[HSE06+BSE] M'-YTaO4 (space group P2/c), +3.6% shear strain between [010] and [001]: electron–hole binding energy of the lowest direct excitonic state = 1.083 eV, optical gap (lowest bright exciton) = 5.478 eV, n_BSE(589 nm) = 2.184
[SG4] Ru4AuGa5 (space group P4/mmm): V/N = 13.9 Å3/atom
[PBEsol] TiVCr2N4 (space group Pmmm), P = 2 GPa (remark: doubtful): V/N = 8.6 Å3/atom
[r²SCAN] wurtz-stannite MgCu2SiSe4, +1.5% isotropic strain within the (010) plane: unit-cell parameter a = 8.068 angstrom, cell length b = 6.690 angstrom, c-axis length = 6.611 angstrom, D_calc = 4.610 g/cc, avg. NN distance rNN = 2.367 angstrom, minimum first-shell distance around Si = 2.294 angstrom; vs experiment: MgCu2SiSe4 (Pmn21): a = 7.953, b = 6.797, c = 6.507 Å (293 K, diffraction, on the paper's own axes); unstrained MgCu2SiSe4 (orthorhombic, Pmn21): density 4.676 g/cm³ (single crystal, calculated from X-ray cell)